DFT results

PBE predicts that GeO6Si2 (C2) has a lattice parameter a of 8.781 Å, a unit-cell edge length b of 4.992 Å, a c lattice constant of 5.561 Å, a crystal density of 3.062 g cm⁻³, a mean nearest-neighbour (NN) spacing of 1.642 Å and a lattice angle β of the conventional cell of 90.63 degrees.

r2SCAN+rVV10 predicts that orthorhombic CrLaO3 (FM spin arrangement) has a net magnetic moment μ of 0.6 μB per atom.

WC predicts that Al3CoNi2 (P4/mmm) (+2% (001) biaxial strain) has a density of states within about 0.4 eV of the Fermi energy of 0.485 states/eV per atom, a near-E_F spin polarization of 5.32 % and a largest atomic spin magnetic moment of 0.416 Bohr magnetons.

PET-OMat-S (machine-learned potential) predicts that ReS2Se2Ti (P-6m2) (remark: doubtful: it includes the strain energy of another functional's geometry) has a ΔH_f of -0.6 eV atom⁻¹.

In the lab, ZnGeP2 (I-42d) shows a band gap of 2.2 eV (chalcopyrite, 298 K). HSEsol predicts that chalcopyrite ZnGeP2 (I-42d) has a calculated bandgap of 1.9 eV.

PET-MAD-S 1.6 (machine-learned potential) predicts that AsGa2N3 (R3) has a ΔH_f of 0.0 eV atom⁻¹.

EAM (force field) predicts that AgAl3Cu3Pt5 (P2/m) (remark: doubtful: it relaxed to a cell whose proportions differ from the given one's by over 8%) has a bulk elastic modulus of 185 GPa.

PET-OMat-S (machine-learned potential) predicts that ordered Sn0.125Si0.375Ge0.5 (Pmm2) (-3% (001) biaxial strain) has an elastic strain energy of 15.95 meV per atom and a mean in-plane stress σ_∥ (positive = tensile) of -3.745 GPa.

LDA gives C3Hf2Zr (Cmcm) a density of states within about 0.4 eV of the Fermi energy of 0.145 states/eV per atom.

r2SCAN gives AgGeY (P-62m) (-2% strain applied along the [11-20] axis) an elastic strain energy of 3.566 meV per atom and a uniaxial normal stress (compression negative) of -2.705 GPa.

LDA gives AuCoCuIn (F-43m) (-2.4% (110) biaxial strain) a crystal density of 13.28 g cm⁻³, a mean nearest-neighbour (NN) spacing of 2.560 Å, a shortest bond length from In to its first coordination sphere of 2.557 Å and a maximum distance from In to its first-shell neighbors of 2.651 Å.

As measured, Se2W (P63/mmc) has a bulk modulus of 72 GPa. rev-vdW-DF2 gives 3R-Se2W a bulk elastic modulus of 50 GPa.

When GaInO3 (β-Ga2O3 type, C2/m) is measured, the band gap is 3.3 eV (approximate). HSEsol gives GaInO3 (P6_3/mmc) a calculated bandgap of 2.8 eV.

LAK predicts that ordered Cs0.5K0.5 (Pm-3m) (-3% equibiaxial strain in (001), other strain components zero) has a density of states within about 0.2 eV of the Fermi energy of 0.876 states/eV per atom, a mean magnitude of the group velocity on the Fermi surface of 4.604 10⁵ m/s, an elastic strain energy of 3.844 meV per atom and a mean in-plane stress σ_∥ (positive = tensile) of -0.178 GPa.

PBE predicts that GeSi4 (R-3m) (-1% biaxial strain in the (0001) plane) has a mean atomic volume of 21 A^3/atom.

r2SCAN gives ordered Mg0.5Cd0.5CuO2 (Pm) (+2.4% shear, axes [010] and [100]) a net magnetic moment μ of 0.2 μB per atom.

PBE gives ordered InGa0.5Al0.5Se3 (R3) (remark: doubtful: it includes the strain energy of another functional's geometry) a ΔH_f of -0.5 eV atom⁻¹.

When AlN (P63mc) is measured, the volume is 10.43 Å³/atom (diffraction). MACE-MPA-0 (machine-learned potential) predicts that AlN has a mean atomic volume of 11 A^3/atom.

B3LYP gives LaSnAlTiO6 (F-43m) a calculated bandgap of 3.5 eV.

PBEsol predicts that N5Nb3V2 (Amm2) (+2% (100) biaxial strain) has a density of states within about 0.2 eV of the Fermi energy of 0.171 states/eV per atom, an elastic strain energy of 17.82 meV per atom and a mean in-plane stress σ_∥ (positive = tensile) of 14.36 GPa.

PBE predicts that a sheet of NbSSe (at the lattice parameters of MoSSe) has a mean nearest-neighbour (NN) spacing of 2.490 Å, a thickness between the outermost atoms of 3.343 Å and a ⟨d⟩ from the Nb site to its 6 NNs of 2.514 Å.

PBEsol predicts that CoFePt (Imm2) (+2% uniaxial deformation along [010], cell otherwise fixed) has a mean nearest-neighbour (NN) spacing of 2.577 Å, a shortest bond length from Pt to its first coordination sphere of 2.599 Å and a maximum distance from Pt to its first-shell neighbors of 2.632 Å.

PBE predicts that ScGaN2 (P4/mmm) has a Voigt–Reuss–Hill shear modulus of 133.9 GPa, a polycrystalline Young's modulus (Hill) of 326.1 GPa, a stiffness matrix element C11 of 396.7 GPa, a stiffness matrix element C12 of 59.09 GPa, a stiffness matrix element C13 of 127.5 GPa and a stiffness matrix element C33 of 310.2 GPa.

PBEsol gives CaF6Sr2 (Immm) (at a pressure of 5 GPa) (remark: without LO-TO splitting) a highest optical phonon frequency at Γ of 374 cm-1.